DFT results

BLYP predicts that a 2D form of germanium monosulfide (GeS) has an electron affinity of 2.86 eV.

PET-OMAD-S+D3(BJ) (machine-learned potential) predicts that InGa4As2Sb3 in I-4m2 (+2.4% biaxial strain in the (001) plane) has an atomic volume of 26.8 Å³ per atom.

GFN1-xTB (tight binding) gives MoSSe in P-3m1 (-4.5% biaxial strain in the (0001) plane, other dimensions held) (remark: doubtful: it relaxed to a cell whose proportions differ from the given one's by over 8%) a frequency of the lowest Γ-point optical mode (negative values denote imaginary frequencies) of 25.49 cm^-1.

GW (G0W0 from PBE) predicts that BaK2S2 in P-3m1 (+1% uniaxial strain along [11-20]) has a computed smallest direct gap of 4.303 eV.

PET-OMat-S (machine-learned potential) gives intermetallic MnRh2Lu in Fm-3m (in the unit cell of MnRh2Ti) a longitudinal wave velocity of the polycrystalline aggregate of 5.506 km s⁻¹, a S-wave velocity of the polycrystalline material of 2.596 km s⁻¹ and a Θ_D (elastic) of 356.9 K.

PET-MAD-S 1.6 (machine-learned potential) predicts that CuZnAs (copper zinc arsenide) in F-43m (+1% (001) biaxial strain) has an atomic volume of 16.6 Å³ per atom.

PET-OMat-S (machine-learned potential) gives ordered Hf0.5Ti0.5N in P4/mmm an atomic volume of 10.8 Å³ per atom.

PBEsol gives CSi2O6 in C222 an atomic volume of 11.6 Å³ per atom.

PBEsol predicts that a 2D form of GeBi2Te4 has a formation enthalpy of -0.16 eV atom⁻¹.

r2SCAN predicts that Cu4In3AlO8 in P2/m has an a-axis lattice constant of 5.560 angstrom, a unit cell dimension b of 3.183 angstrom, a c of 11.67 angstrom, a crystal density of 6.128 g/cc, a ⟨d_NN⟩ of 1.907 angstrom and an angle between the a and c axes of the conventional cell of 98.73 degrees.

PBEsol predicts that YSc2AlN4 in Pm has a ⟨d⟩ from the Sc site to its 4 NNs of 2.123 angstrom.

PET-OMat-S (machine-learned potential) gives Cd3ZnS4 in P-43m (-0.5% biaxial strain in the (001) plane) an atomic volume of 24.5 Å³ per atom.

LAK predicts that ordered Ga0.5Al0.5N in P3m1 (uniaxial ε_[1-100] = -1.5%, ε_⊥ = 0) has a strain energy per atom of 3.403 meV per atom and a uniaxial tensile stress (negative in compression) of -5.851 GPa.

MACE-MPA-0 (machine-learned potential) gives ordered CdSn0.5Ge0.5O3 in R3 a frequency of the lowest Γ-point optical mode (negative values denote imaginary frequencies) of 78.94 cm^-1.

PBE gives GeSi3O8 in P2/m (-2.4% uniaxial strain along [100]) a computed smallest direct gap of 3.806 eV.

LDA predicts that ordered MoSe1.5Te0.5 in P3m1 (biaxially strained by -3% in the (0001) plane, cell otherwise fixed) has a computed bandgap energy of 0.55 eV. Measurements on MoSe1.5Te0.5 (alloy, P63/mmc) find an optical gap of 1.42 eV (1 layer, photoluminescence peak).

MACE-MPA-0 (machine-learned potential) gives VSbO2Se2 in Cmmm an atomic volume of 18.0 Å³ per atom.

PBE predicts that SnWO5 (tin tungsten oxide) in Pm (remark: doubtful) has a m_h* (harmonic average over directions) of 2.186 m0.

PBE gives Li3VNi3O8 (lithium vanadium nickel oxide) in R-3m a magnetic moment of 0.27 Bohr magnetons per atom.

rigid-ion Morse (force field) predicts that ordered Sn0.5Si0.5O2 in Pnc2 has a frequency of the lowest Γ-point optical mode (negative values denote imaginary frequencies) of 170.8 cm^-1.

MACE-MPA-0 (machine-learned potential) predicts that RuCo3Si4 (ruthenium cobalt silicide) in R3 (biaxially strained by +3% in the (0001) plane, cell otherwise fixed) has a strain energy per atom of 29.25 meV per atom and an average in-plane normal stress (+ tensile, − compressive) of 12.39 GPa.

PBEsol predicts that Sr2SnZrO6 (strontium tin zirconium oxide) in I4/m (in the unit cell of Sr2SnTiO6) has a frequency of the lowest Γ-point optical mode (negative values denote imaginary frequencies) of -85.25 cm^-1, a one-third of the trace of the high-frequency dielectric tensor of 4.306, a direction-averaged n(0) of 2.075 and a n_e − n_o of 0.041.

PET-OMat-S (machine-learned potential) gives Cr4MoCAs4 in P3m1 a second-order elastic constant C44 of 144.9 GPa, a ν (Hill average) of 0.254, a longitudinal wave velocity of the polycrystalline aggregate of 6.169 km s⁻¹, a S-wave velocity of the polycrystalline material of 3.543 km s⁻¹ and a Θ_D (elastic) of 495.3 K.

LDA predicts that a 2D form of NiSnO2Cl2 (uniaxially strained by +0.75% along a shortest lattice vector) has a magnetic moment of 0.33 Bohr magnetons per atom.

LDA predicts that In2BP2As in Imm2 has a frequency of the lowest Γ-point optical mode (negative values denote imaginary frequencies) of 62.36 cm^-1.

PBE predicts that InBNAs in R3m has a mean density of states in a window of roughly ±0.2 eV centred on E_F of 0.035 states/eV per atom.

HSE06@PBE gives BaI2 in P-62m a computed bandgap energy of 3.82 eV.

optB88-vdW predicts that ordered PtGe0.5Si0.5 in Pmn2_1 has a mean density of states in a window of roughly ±0.2 eV centred on E_F of 0.235 states/eV per atom.

PET-OMat-S+D3(BJ) (machine-learned potential) gives CuPt-ordered InGaP2 in R3m (at 4.5 GPa) a frequency of the lowest Γ-point optical mode (negative values denote imaginary frequencies) of 41.62 cm^-1.

r2SCAN predicts that Ba2LaRuO6 (barium lanthanum ruthenium oxide) in R-3 has a crystal density of 6.467 g/cc, a ⟨d_NN⟩ of 2.165 angstrom, an a-axis lattice constant of 6.083 angstrom, a c of 14.68 angstrom and a ⟨d⟩ from the Ba site to its 6 NNs of 2.881 angstrom.

r2SCAN+rVV10 predicts that ordered HfS1.5Se0.5 in P3m1 (+3% (0001) biaxial strain) has a computed bandgap energy of 1.16 eV.

PBEsol gives FeCoB2 (iron cobalt boride) in Pmn2_1 (-0.75% (010) biaxial strain) an atomic volume of 7.6 Å³ per atom.